Computed values

formula	symmetry	system	method	remark	result	lab value
CsAuF<sub>4</sub>	I-4m2, no. 119	-	r²SCAN	-	density 4.06 g/cm³; energy above competing phases 61 meV/atom; cohesive energy 3.17 eV/atom	-
PtCuIn3Sn	Pmm2	-	GGA-PBEsol	-	volume 21 Å³/atom	-
CdSiP<sub>2</sub>O<sub>8</sub>	C2/m, no. 12	temperature: 300	Boltzmann equation in PET-MAD (on a structure that the potential relaxed and DFT didn't)	-	mean lattice thermal conductivity at 300 K by the Boltzmann equation in a learned potential 4.10 W/(m K); lattice thermal conductivity in its best direction at 300 K by the Boltzmann equation in a learned potential 6.80 W/(m K); lattice thermal conductivity in its worst direction at 300 K by the Boltzmann equation in a learned potential 1.70 W/(m K); ratio of the best direction's lattice thermal conductivity to the worst's at 300 K by the Boltzmann equation in a learned potential 4.07; mean lattice thermal conductivity with one isotope of each element at 300 K by the Boltzmann equation in a learned potential 4.10 W/(m K); mean width of the phonons, as a share of their frequency, at 300 K by the Boltzmann equation in a learned potential 2.9 %	-
ZnAl<sub>2</sub>Se<sub>4</sub>	Pmm2, no. 25	-	r²SCAN	-	density 4.24 g/cm³; energy above competing phases 51 meV/atom; cohesive energy 3.62 eV/atom	ZnAl2Se4 (chalcopyrite type, I-4): density = 4.37 g/cm³
CaAlBS4	I-4	-	r²SCAN	-	shear modulus 33.2 GPa; Young's modulus 81.6 GPa	-
AlB2	P6/mmm	-	PBEsol with the coupling to phonons	-	Sommerfeld coefficient γ 1.26 mJ/(mol K²)	-
Pt<sub>2</sub>TlBi<sub>3</sub>	Pm, no. 6	-	r²SCAN with spin-orbit coupling	-	mean spin splitting at the Fermi level in r2SCAN 189 meV	-
SrMoO<sub>4</sub>	I4<sub>1</sub>/amd, no. 141	temperature: 300	Boltzmann equation in PET-MAD, on a structure that the potential relaxed and DFT didn't	-	mean lattice thermal conductivity at 300 K by the Boltzmann equation in a learned potential 2.51 W/(m K); lattice thermal conductivity in its best direction at 300 K by the Boltzmann equation in a learned potential 3.47 W/(m K); lattice thermal conductivity in its worst direction at 300 K by the Boltzmann equation in a learned potential 2.03 W/(m K); ratio of the best direction's lattice thermal conductivity to the worst's at 300 K by the Boltzmann equation in a learned potential 1.71; mean lattice thermal conductivity with one isotope of each element at 300 K by the Boltzmann equation in a learned potential 2.53 W/(m K); mean width of the phonons, as a share of their frequency, at 300 K by the Boltzmann equation in a learned potential 5.1 %	SrMoO4 (I41/a): thermal conductivity = 4.16 W/(m K) (along c, 295 K, quoted from Flournoy and Brixner 1965)
Cs<sub>3</sub>PtH	Pm-3m, no. 221	-	r²SCAN+rVV10	-	magnetic moment 0.0 μB/atom	-
CuSe2Cl	P21/c	-	r²SCAN+D4	-	volume 24 Å³/atom	-
CsBeNbO<sub>4</sub>	F-43m, no. 216	-	HSE	-	calculated least direct gap 5.96 eV	-
Mg<sub>2</sub>SiO<sub>4</sub>	I-42d, no. 122	-	HSE	-	volume 11 Å³/atom	Mg2SiO4 (Pnma): volume = 10.34 Å³/atom (diffraction)
VO2F	Cc	-	HSE	-	calculated least direct gap 2.94 eV	-
LaMg<sub>4</sub>Pd<sub>2</sub>Pt<sub>2</sub>	I4/mmm, no. 139	-	GGA-PBEsol	-	lowest optical vibration at Γ 56 cm⁻¹; highest vibration at Γ, without the longitudinal shift 331 cm⁻¹; frequency of La in step with its own copies 78 cm⁻¹	-
InSeBr	C2/m, no. 12	-	r²SCAN+rVV10	-	density 5.40 g/cm³; energy above competing phases 28 meV/atom; cohesive energy 3.10 eV/atom	InSeBr (CdCl2 type, R-3m): density = 5.11 g/cm³ (experimental density, not X-ray)
Li<sub>2</sub>GeSiO<sub>5</sub>	Cm, no. 8	gap: G0W0	the Bethe-Salpeter equation (on r²SCAN's bands)	-	binding energy of the lowest singlet exciton by the Bethe-Salpeter equation 1.507 eV; height of the first bright exciton above the lowest singlet 0.000 meV; separation of the lowest singlet from the first that isn't dark 0.000 meV; total oscillator strength of the first bright exciton 0.49 per nm³; best-polarised oscillator strength of the first bright exciton 1.5 per nm³; height of the lowest singlet exciton above the lowest triplet 425.1 meV	-
PbZrS<sub>3</sub>	Pnma, no. 62	-	GGA-PBEsol	-	static dielectric constant 30	-
Ba<sub>2</sub>Cd<sub>2</sub>I	P6<sub>3</sub>/mmc, no. 194	-	r²SCAN+rVV10	-	density 5.32 g/cm³; energy above competing phases 10 meV/atom; cohesive energy 2.60 eV/atom; states at Fermi level 0.55 per eV per atom	-
RhZr<sub>3</sub>Te<sub>3</sub>	P6<sub>3</sub>/m, no. 176	-	r²SCAN+rVV10	-	formation energy -0.8 eV/atom	-
Li4SrP2	R-3m	-	r²SCAN+rVV10	-	calculated Kane energy of the transition across the least direct gap 0.37 eV	-
Na5AgTe3	I-4m2	-	r²SCAN+rVV10	-	formation energy -0.9 eV/atom	-
PbSe6Br2	C2/m	-	r²SCAN+rVV10	-	static dielectric constant 13	-
RbK2(TeO3)F	Cm	-	HSE	-	calculated band gap 5.2 eV	-
ScCoSi	Pnma, no. 62	-	r²SCAN, from the optical spectrum	-	plasma energy of the free electrons 1.53 eV	-
Ge<sub>2</sub>Sb<sub>2</sub>Se<sub>3</sub>S<sub>2</sub>	P-3m1, no. 164	-	optB86b-vdW	-	density 5.30 g/cm³; energy above competing phases 42 meV/atom	-
ThNi2H2	P6/mmm	-	r²SCAN	-	volume 11 Å³/atom	volume = 10.25 Å³/atom (diffraction)
TlMg<sub>2</sub>SbTe<sub>4</sub>	R-3m, no. 166	-	r²SCAN+rVV10	without LO-TO splitting	highest zone-center phonon 221 cm-1	-
BeP<sub>2</sub>N<sub>4</sub>	Fd-3m, no. 227	-	HSE	-	magnetic moment 0.0 μB/atom	-
Na<sub>5</sub>As<sub>2</sub>H	P4mm, no. 99	-	r²SCAN	-	magnetic moment 0.0 μB/atom	-
SrCu<sub>2</sub>Ge<sub>2</sub>	I4/mmm, no. 139	-	phonons alone in PBEsol, at 300 K	-	mean free path of electrons at 300 K 12.0 nm	-
Bi(CO<sub>3</sub>)(OH)	P2<sub>1</sub>2<sub>1</sub>2<sub>1</sub>, no. 19	-	HSE06, of the electrons alone, at long wavelengths	-	birefringence 0.224; refractive index 1.868	-
CaAgCl<sub>3</sub>	R3c, no. 161	-	HSE	-	calculated least direct gap 4.28 eV	-